With AMSET without the carriers' screening of phonons (r2SCAN's bands fitted to HSE06's, without spin-orbit coupling), we obtain for half-Heusler ScNiSb (F-43m) (temperature: 300, bands: hse06, carriers: holes, doping: 19) a μp at 300 K from AMSET of 415 cm² V⁻¹ s⁻¹, a hole mobility μh at 300 K along the second-highest-mobility axis (AMSET) of 415 cm² V⁻¹ s⁻¹, a relative contribution of polar optical phonons to hole scattering in the pure crystal at 300 K of 92 %, a polar optical phonon scattering rate of holes in the pure crystal at 300 K of 12.1 per ps, a hole mobility at p = 10¹⁹ cm⁻³ and 300 K (AMSET) of 205 cm² V⁻¹ s⁻¹ and an AMSET electrical conductivity at 300 K for a hole concentration of 10¹⁹ cm⁻³ of 328 S/cm. When ScNiSb (F-43m) is measured, the hole mobility is 24 cm²/(V s) (polycrystal, 295 K, Hall mobility, Hall effect).